DFT results

We ran Boltzmann equation in PET-MAD, on a structure that the potential relaxed and DFT didn't on iron diarsenide (FeAs2) (space group Pnnm, no. 58) (temperature: 300, grain: 50) and found that its directionally averaged lattice contribution to the thermal conductivity at 300 K (MLFF + BTE) is 35.54 W m⁻¹ K⁻¹, its lattice thermal conductivity (LTC) along the highest-LTC direction, MLFF-based BTE, 300 K is 39.31 W m⁻¹ K⁻¹, its Boltzmann-transport lattice thermal conductivity κl along the poorest-conducting direction at 300 K from a machine-learned force field is 32.02 W m⁻¹ K⁻¹, its max/min LTC anisotropy at 300 K (MLIP-BTE) is 1.23, its average isotopically pure lattice thermal conductivity at 300 K (BTE, machine-learning potential) is 35.75 W m⁻¹ K⁻¹ and its mode-averaged relative phonon linewidth ⟨Γ/ω⟩ (MLFF + BTE, 300 K) is 0.32 %. We ran Boltzmann equation in PET-MAD, on a structure that the potential relaxed and DFT didn't on KNaLiP9 (space group P1, no. 1) (temperature: 300) and found that its directionally averaged lattice contribution to the thermal conductivity at 300 K (MLFF + BTE) is 0.30 W m⁻¹ K⁻¹, its lattice thermal conductivity (LTC) along the highest-LTC direction, MLFF-based BTE, 300 K is 0.34 W m⁻¹ K⁻¹, its Boltzmann-transport lattice thermal conductivity κl along the poorest-conducting direction at 300 K from a machine-learned force field is 0.25 W m⁻¹ K⁻¹, its max/min LTC anisotropy at 300 K (MLIP-BTE) is 1.38, its average isotopically pure lattice thermal conductivity at 300 K (BTE, machine-learning potential) is 0.30 W m⁻¹ K⁻¹ and its mode-averaged relative phonon linewidth ⟨Γ/ω⟩ (MLFF + BTE, 300 K) is 7.79 %. We ran Boltzmann equation in PET-MAD, on a structure that the potential relaxed and DFT didn't on trimagnesium dinitride (Mg3N2) (space group Ia-3, no. 206) (temperature: 300) and found that its directionally averaged lattice contribution to the thermal conductivity at 300 K (MLFF + BTE) is 14.12 W m⁻¹ K⁻¹, its lattice thermal conductivity (LTC) along the highest-LTC direction, MLFF-based BTE, 300 K is 14.12 W m⁻¹ K⁻¹, its Boltzmann-transport lattice thermal conductivity κl along the poorest-conducting direction at 300 K from a machine-learned force field is 14.12 W m⁻¹ K⁻¹, its max/min LTC anisotropy at 300 K (MLIP-BTE) is 1.00, its average isotopically pure lattice thermal conductivity at 300 K (BTE, machine-learning potential) is 14.43 W m⁻¹ K⁻¹ and its mode-averaged relative phonon linewidth ⟨Γ/ω⟩ (MLFF + BTE, 300 K) is 1.15 %. We ran Boltzmann equation in PET-MAD, on a structure that the potential relaxed and DFT didn't on Ca2LaTaO6 (space group P21, no. 4) (temperature: 300) and found that its directionally averaged lattice contribution to the thermal conductivity at 300 K (MLFF + BTE) is 1.71 W m⁻¹ K⁻¹, its lattice thermal conductivity (LTC) along the highest-LTC direction, MLFF-based BTE, 300 K is 1.90 W m⁻¹ K⁻¹, its Boltzmann-transport lattice thermal conductivity κl along the poorest-conducting direction at 300 K from a machine-learned force field is 1.57 W m⁻¹ K⁻¹, its max/min LTC anisotropy at 300 K (MLIP-BTE) is 1.21, its average isotopically pure lattice thermal conductivity at 300 K (BTE, machine-learning potential) is 1.71 W m⁻¹ K⁻¹ and its coherence (tunnelling) conductivity normalised to total κL at 300 K (BTE, MLIP force constants) is 35.02 %. When Cs2Hg2ZnSnAs4 (space group C222) (temperature: 300) is calculated with Boltzmann equation in PET-MAD, on a structure that the potential relaxed and DFT didn't, the directionally averaged lattice contribution to the thermal conductivity at 300 K (MLFF + BTE) is 0.60 W m⁻¹ K⁻¹, the lattice thermal conductivity (LTC) along the highest-LTC direction, MLFF-based BTE, 300 K is 0.85 W m⁻¹ K⁻¹, the Boltzmann-transport lattice thermal conductivity κl along the poorest-conducting direction at 300 K from a machine-learned force field is 0.24 W m⁻¹ K⁻¹, the max/min LTC anisotropy at 300 K (MLIP-BTE) is 3.47, the average isotopically pure lattice thermal conductivity at 300 K (BTE, machine-learning potential) is 0.61 W m⁻¹ K⁻¹ and the mode-averaged relative phonon linewidth ⟨Γ/ω⟩ (MLFF + BTE, 300 K) is 3.31 %. When BaCaAl2V2Si2O12 (space group P-1) (temperature: 300) is calculated with Boltzmann equation in PET-OMat, on a structure that the potential relaxed and DFT didn't, the directionally averaged lattice contribution to the thermal conductivity at 300 K (MLFF + BTE) is 2.38 W m⁻¹ K⁻¹, the lattice thermal conductivity (LTC) along the highest-LTC direction, MLFF-based BTE, 300 K is 3.45 W m⁻¹ K⁻¹, the Boltzmann-transport lattice thermal conductivity κl along the poorest-conducting direction at 300 K from a machine-learned force field is 0.56 W m⁻¹ K⁻¹, the max/min LTC anisotropy at 300 K (MLIP-BTE) is 6.15, the average isotopically pure lattice thermal conductivity at 300 K (BTE, machine-learning potential) is 2.39 W m⁻¹ K⁻¹ and the mode-averaged relative phonon linewidth ⟨Γ/ω⟩ (MLFF + BTE, 300 K) is 4.36 %. We ran Boltzmann equation in PET-MAD, on a structure that the potential relaxed and DFT didn't on Mg4ZnBeN4 (space group P4/mmm, no. 123) (temperature: 300, grain: 20) and found that its directionally averaged lattice contribution to the thermal conductivity at 300 K (MLFF + BTE) is 34.45 W m⁻¹ K⁻¹, its lattice thermal conductivity (LTC) along the highest-LTC direction, MLFF-based BTE, 300 K is 38.62 W m⁻¹ K⁻¹, its Boltzmann-transport lattice thermal conductivity κl along the poorest-conducting direction at 300 K from a machine-learned force field is 26.13 W m⁻¹ K⁻¹, its max/min LTC anisotropy at 300 K (MLIP-BTE) is 1.48, its average isotopically pure lattice thermal conductivity at 300 K (BTE, machine-learning potential) is 37.23 W m⁻¹ K⁻¹ and its mode-averaged relative phonon linewidth ⟨Γ/ω⟩ (MLFF + BTE, 300 K) is 0.81 %. When nickel(IV) oxide (NiO2) (space group Fd-3m, no. 227) (temperature: 300) is calculated with Boltzmann equation in PET-MAD, on a structure that the potential relaxed and DFT didn't, the directionally averaged lattice contribution to the thermal conductivity at 300 K (MLFF + BTE) is 97.39 W m⁻¹ K⁻¹, the lattice thermal conductivity (LTC) along the highest-LTC direction, MLFF-based BTE, 300 K is 97.39 W m⁻¹ K⁻¹, the Boltzmann-transport lattice thermal conductivity κl along the poorest-conducting direction at 300 K from a machine-learned force field is 97.39 W m⁻¹ K⁻¹, the max/min LTC anisotropy at 300 K (MLIP-BTE) is 1.00, the average isotopically pure lattice thermal conductivity at 300 K (BTE, machine-learning potential) is 108.22 W m⁻¹ K⁻¹ and the mode-averaged relative phonon linewidth ⟨Γ/ω⟩ (MLFF + BTE, 300 K) is 0.18 %. We ran Boltzmann equation in PET-MAD, on a structure that the potential relaxed and DFT didn't on tungsten(IV) telluride (WTe2) (space group P63/mmc, no. 194) (temperature: 300, grain: 50) and found that its directionally averaged lattice contribution to the thermal conductivity at 300 K (MLFF + BTE) is 4.58 W m⁻¹ K⁻¹, its average isotopically pure lattice thermal conductivity at 300 K (BTE, machine-learning potential) is 4.64 W m⁻¹ K⁻¹, its mode-averaged relative phonon linewidth ⟨Γ/ω⟩ (MLFF + BTE, 300 K) is 4.31 %, its coherence (tunnelling) conductivity normalised to total κL at 300 K (BTE, MLIP force constants) is 0.78 %, its MLIP-BTE ratio of four-phonon to total scattering for heat-conducting modes at T = 300 K is 12.4 % and its MLIP-BTE mean free path Λ50 at 50% thermal conductivity accumulation at 300 K is 35.8 nm. We ran Boltzmann equation in PET-MAD, on a structure that the potential relaxed and DFT didn't on Y2Si3O3N4 (space group P-421m) (temperature: 300) and found that its directionally averaged lattice contribution to the thermal conductivity at 300 K (MLFF + BTE) is 3.79 W m⁻¹ K⁻¹, its lattice thermal conductivity (LTC) along the highest-LTC direction, MLFF-based BTE, 300 K is 4.15 W m⁻¹ K⁻¹, its Boltzmann-transport lattice thermal conductivity κl along the poorest-conducting direction at 300 K from a machine-learned force field is 3.06 W m⁻¹ K⁻¹, its max/min LTC anisotropy at 300 K (MLIP-BTE) is 1.36, its average isotopically pure lattice thermal conductivity at 300 K (BTE, machine-learning potential) is 3.80 W m⁻¹ K⁻¹ and its mode-averaged relative phonon linewidth ⟨Γ/ω⟩ (MLFF + BTE, 300 K) is 2.59 %. We ran Boltzmann equation in PET-MAD, on a structure that the potential relaxed and DFT didn't on Mg4Sn3O10 (space group P-1, no. 2) (temperature: 300) and found that its directionally averaged lattice contribution to the thermal conductivity at 300 K (MLFF + BTE) is 7.31 W m⁻¹ K⁻¹, its lattice thermal conductivity (LTC) along the highest-LTC direction, MLFF-based BTE, 300 K is 8.02 W m⁻¹ K⁻¹, its Boltzmann-transport lattice thermal conductivity κl along the poorest-conducting direction at 300 K from a machine-learned force field is 6.64 W m⁻¹ K⁻¹, its max/min LTC anisotropy at 300 K (MLIP-BTE) is 1.21, its average isotopically pure lattice thermal conductivity at 300 K (BTE, machine-learning potential) is 7.46 W m⁻¹ K⁻¹ and its mode-averaged relative phonon linewidth ⟨Γ/ω⟩ (MLFF + BTE, 300 K) is 1.40 %. When lithium scandium tetrafluoride (LiScF4) (space group P2/c, no. 13) (temperature: 300) is calculated with Boltzmann equation in PET-MAD, on a structure that the potential relaxed and DFT didn't, the directionally averaged lattice contribution to the thermal conductivity at 300 K (MLFF + BTE) is 2.53 W m⁻¹ K⁻¹, the lattice thermal conductivity (LTC) along the highest-LTC direction, MLFF-based BTE, 300 K is 2.82 W m⁻¹ K⁻¹, the Boltzmann-transport lattice thermal conductivity κl along the poorest-conducting direction at 300 K from a machine-learned force field is 2.37 W m⁻¹ K⁻¹, the max/min LTC anisotropy at 300 K (MLIP-BTE) is 1.19, the average isotopically pure lattice thermal conductivity at 300 K (BTE, machine-learning potential) is 2.53 W m⁻¹ K⁻¹ and the mode-averaged relative phonon linewidth ⟨Γ/ω⟩ (MLFF + BTE, 300 K) is 6.00 %. We ran Boltzmann equation in PET-MAD, on a structure that the potential relaxed and DFT didn't on KCa2ScO4 (space group Cmmm, no. 65) (temperature: 300, grain: 20) and found that its directionally averaged lattice contribution to the thermal conductivity at 300 K (MLFF + BTE) is 8.48 W m⁻¹ K⁻¹, its lattice thermal conductivity (LTC) along the highest-LTC direction, MLFF-based BTE, 300 K is 9.83 W m⁻¹ K⁻¹, its Boltzmann-transport lattice thermal conductivity κl along the poorest-conducting direction at 300 K from a machine-learned force field is 7.68 W m⁻¹ K⁻¹, its max/min LTC anisotropy at 300 K (MLIP-BTE) is 1.28, its average isotopically pure lattice thermal conductivity at 300 K (BTE, machine-learning potential) is 8.55 W m⁻¹ K⁻¹ and its mode-averaged relative phonon linewidth ⟨Γ/ω⟩ (MLFF + BTE, 300 K) is 2.24 %. We ran Boltzmann equation in PET-MAD, on a structure that the potential relaxed and DFT didn't on Ba7Hg2Zn4Hf4O21 (space group I-4m2) (temperature: 300) and found that its directionally averaged lattice contribution to the thermal conductivity at 300 K (MLFF + BTE) is 1.25 W m⁻¹ K⁻¹, its lattice thermal conductivity (LTC) along the highest-LTC direction, MLFF-based BTE, 300 K is 1.28 W m⁻¹ K⁻¹, its Boltzmann-transport lattice thermal conductivity κl along the poorest-conducting direction at 300 K from a machine-learned force field is 1.19 W m⁻¹ K⁻¹, its max/min LTC anisotropy at 300 K (MLIP-BTE) is 1.08, its average isotopically pure lattice thermal conductivity at 300 K (BTE, machine-learning potential) is 1.25 W m⁻¹ K⁻¹ and its mode-averaged relative phonon linewidth ⟨Γ/ω⟩ (MLFF + BTE, 300 K) is 4.02 %. When gadolinium orthoaluminate perovskite (space group Pnma, no. 62) (temperature: 300) is calculated with Boltzmann equation in PET-OMat, on a structure that the potential relaxed and DFT didn't (remark: without scattering by spins), the directionally averaged lattice contribution to the thermal conductivity at 300 K (MLFF + BTE) is 8.61 W m⁻¹ K⁻¹, the lattice thermal conductivity (LTC) along the highest-LTC direction, MLFF-based BTE, 300 K is 9.65 W m⁻¹ K⁻¹, the Boltzmann-transport lattice thermal conductivity κl along the poorest-conducting direction at 300 K from a machine-learned force field is 7.42 W m⁻¹ K⁻¹, the max/min LTC anisotropy at 300 K (MLIP-BTE) is 1.30, the average isotopically pure lattice thermal conductivity at 300 K (BTE, machine-learning potential) is 8.67 W m⁻¹ K⁻¹ and the a-axis lattice thermal conductivity at 300 K (BTE, machine-learned potential) is 9.65 W m⁻¹ K⁻¹. We ran Boltzmann equation in PET-MAD, on a structure that the potential relaxed and DFT didn't on zinc-blende GaAs (space group F-43m) (temperature: 300) and found that its directionally averaged lattice contribution to the thermal conductivity at 300 K (MLFF + BTE) is 36.43 W m⁻¹ K⁻¹, its lattice thermal conductivity (LTC) along the highest-LTC direction, MLFF-based BTE, 300 K is 36.43 W m⁻¹ K⁻¹, its Boltzmann-transport lattice thermal conductivity κl along the poorest-conducting direction at 300 K from a machine-learned force field is 36.43 W m⁻¹ K⁻¹, its max/min LTC anisotropy at 300 K (MLIP-BTE) is 1.00, its average isotopically pure lattice thermal conductivity at 300 K (BTE, machine-learning potential) is 37.19 W m⁻¹ K⁻¹ and its mode-averaged relative phonon linewidth ⟨Γ/ω⟩ (MLFF + BTE, 300 K) is 0.52 %. In the lab, it shows a thermal conductivity of 0.46 W/(cm K) (300 K). When cubic aluminium nitride (space group F-43m, no. 216) (temperature: 300, grain: 20) is calculated with Boltzmann equation in PET-MAD, on a structure that the potential relaxed and DFT didn't, the directionally averaged lattice contribution to the thermal conductivity at 300 K (MLFF + BTE) is 289.42 W m⁻¹ K⁻¹, the lattice thermal conductivity (LTC) along the highest-LTC direction, MLFF-based BTE, 300 K is 289.42 W m⁻¹ K⁻¹, the Boltzmann-transport lattice thermal conductivity κl along the poorest-conducting direction at 300 K from a machine-learned force field is 289.42 W m⁻¹ K⁻¹, the max/min LTC anisotropy at 300 K (MLIP-BTE) is 1.00, the average isotopically pure lattice thermal conductivity at 300 K (BTE, machine-learning potential) is 289.73 W m⁻¹ K⁻¹ and the mode-averaged relative phonon linewidth ⟨Γ/ω⟩ (MLFF + BTE, 300 K) is 0.18 %. As measured, AlN (hexagonal, P63mc) has a thermal conductivity of 285 W/(m K). When Na3TeF (space group Pm-3m, no. 221) (temperature: 300) is calculated with Boltzmann equation in PET-MAD, on a structure that the potential relaxed and DFT didn't, the directionally averaged lattice contribution to the thermal conductivity at 300 K (MLFF + BTE) is 2.69 W m⁻¹ K⁻¹, the lattice thermal conductivity (LTC) along the highest-LTC direction, MLFF-based BTE, 300 K is 2.69 W m⁻¹ K⁻¹, the Boltzmann-transport lattice thermal conductivity κl along the poorest-conducting direction at 300 K from a machine-learned force field is 2.69 W m⁻¹ K⁻¹, the max/min LTC anisotropy at 300 K (MLIP-BTE) is 1.00, the average isotopically pure lattice thermal conductivity at 300 K (BTE, machine-learning potential) is 2.70 W m⁻¹ K⁻¹ and the mode-averaged relative phonon linewidth ⟨Γ/ω⟩ (MLFF + BTE, 300 K) is 3.40 %. When NaMoO2 (space group P63/mmc) (temperature: 300) is calculated with Boltzmann equation in PET-OMat, on a structure that the potential relaxed and DFT didn't (remark: without scattering by spins), the directionally averaged lattice contribution to the thermal conductivity at 300 K (MLFF + BTE) is 13.85 W m⁻¹ K⁻¹, the lattice thermal conductivity (LTC) along the highest-LTC direction, MLFF-based BTE, 300 K is 19.30 W m⁻¹ K⁻¹, the Boltzmann-transport lattice thermal conductivity κl along the poorest-conducting direction at 300 K from a machine-learned force field is 2.95 W m⁻¹ K⁻¹, the max/min LTC anisotropy at 300 K (MLIP-BTE) is 6.54, the average isotopically pure lattice thermal conductivity at 300 K (BTE, machine-learning potential) is 14.52 W m⁻¹ K⁻¹ and the a-axis lattice thermal conductivity at 300 K (BTE, machine-learned potential) is 19.30 W m⁻¹ K⁻¹. We ran Boltzmann equation in PET-MAD, on a structure that the potential relaxed and DFT didn't on Cs4Mg3F10 (space group Cmce, no. 64) (temperature: 300) and found that its directionally averaged lattice contribution to the thermal conductivity at 300 K (MLFF + BTE) is 0.95 W m⁻¹ K⁻¹, its lattice thermal conductivity (LTC) along the highest-LTC direction, MLFF-based BTE, 300 K is 1.21 W m⁻¹ K⁻¹, its Boltzmann-transport lattice thermal conductivity κl along the poorest-conducting direction at 300 K from a machine-learned force field is 0.63 W m⁻¹ K⁻¹, its max/min LTC anisotropy at 300 K (MLIP-BTE) is 1.91, its average isotopically pure lattice thermal conductivity at 300 K (BTE, machine-learning potential) is 0.95 W m⁻¹ K⁻¹ and its mode-averaged relative phonon linewidth ⟨Γ/ω⟩ (MLFF + BTE, 300 K) is 4.68 %. We ran Boltzmann equation in PET-MAD, on a structure that the potential relaxed and DFT didn't on Na4WO5 (space group P-1, no. 2) (temperature: 300) and found that its directionally averaged lattice contribution to the thermal conductivity at 300 K (MLFF + BTE) is 2.03 W m⁻¹ K⁻¹, its average isotopically pure lattice thermal conductivity at 300 K (BTE, machine-learning potential) is 2.04 W m⁻¹ K⁻¹, its mode-averaged relative phonon linewidth ⟨Γ/ω⟩ (MLFF + BTE, 300 K) is 4.78 %, its coherence (tunnelling) conductivity normalised to total κL at 300 K (BTE, MLIP force constants) is 22.01 %, its MLIP-BTE ratio of four-phonon to total scattering for heat-conducting modes at T = 300 K is 10.5 % and its MLIP-BTE mean free path Λ50 at 50% thermal conductivity accumulation at 300 K is 11.4 nm. When AlBO3 (space group R-3c) (temperature: 300) is calculated with Boltzmann equation in PET-OMat, on a structure that the potential relaxed and DFT didn't, the directionally averaged lattice contribution to the thermal conductivity at 300 K (MLFF + BTE) is 36.45 W m⁻¹ K⁻¹, the lattice thermal conductivity (LTC) along the highest-LTC direction, MLFF-based BTE, 300 K is 36.72 W m⁻¹ K⁻¹, the Boltzmann-transport lattice thermal conductivity κl along the poorest-conducting direction at 300 K from a machine-learned force field is 35.92 W m⁻¹ K⁻¹, the max/min LTC anisotropy at 300 K (MLIP-BTE) is 1.02, the average isotopically pure lattice thermal conductivity at 300 K (BTE, machine-learning potential) is 36.96 W m⁻¹ K⁻¹ and the mode-averaged relative phonon linewidth ⟨Γ/ω⟩ (MLFF + BTE, 300 K) is 0.63 %. When zinc monoxide (ZnO) (space group P42/mnm, no. 136) (temperature: 300) is calculated with Boltzmann equation in PET-MAD, on a structure that the potential relaxed and DFT didn't, the directionally averaged lattice contribution to the thermal conductivity at 300 K (MLFF + BTE) is 28.67 W m⁻¹ K⁻¹, the lattice thermal conductivity (LTC) along the highest-LTC direction, MLFF-based BTE, 300 K is 33.49 W m⁻¹ K⁻¹, the Boltzmann-transport lattice thermal conductivity κl along the poorest-conducting direction at 300 K from a machine-learned force field is 26.25 W m⁻¹ K⁻¹, the max/min LTC anisotropy at 300 K (MLIP-BTE) is 1.28, the average isotopically pure lattice thermal conductivity at 300 K (BTE, machine-learning potential) is 30.83 W m⁻¹ K⁻¹ and the mode-averaged relative phonon linewidth ⟨Γ/ω⟩ (MLFF + BTE, 300 K) is 1.41 %. When ZnO (P63mc) is measured, the thermal conductivity is 60 W/(m K) (300 K). When RbBaSb (space group Pnma) (temperature: 300) is calculated with Boltzmann equation in PET-MAD, on a structure that the potential relaxed and DFT didn't, the directionally averaged lattice contribution to the thermal conductivity at 300 K (MLFF + BTE) is 0.75 W m⁻¹ K⁻¹, the lattice thermal conductivity (LTC) along the highest-LTC direction, MLFF-based BTE, 300 K is 0.80 W m⁻¹ K⁻¹, the Boltzmann-transport lattice thermal conductivity κl along the poorest-conducting direction at 300 K from a machine-learned force field is 0.69 W m⁻¹ K⁻¹, the max/min LTC anisotropy at 300 K (MLIP-BTE) is 1.16, the average isotopically pure lattice thermal conductivity at 300 K (BTE, machine-learning potential) is 0.75 W m⁻¹ K⁻¹ and the mode-averaged relative phonon linewidth ⟨Γ/ω⟩ (MLFF + BTE, 300 K) is 3.20 %.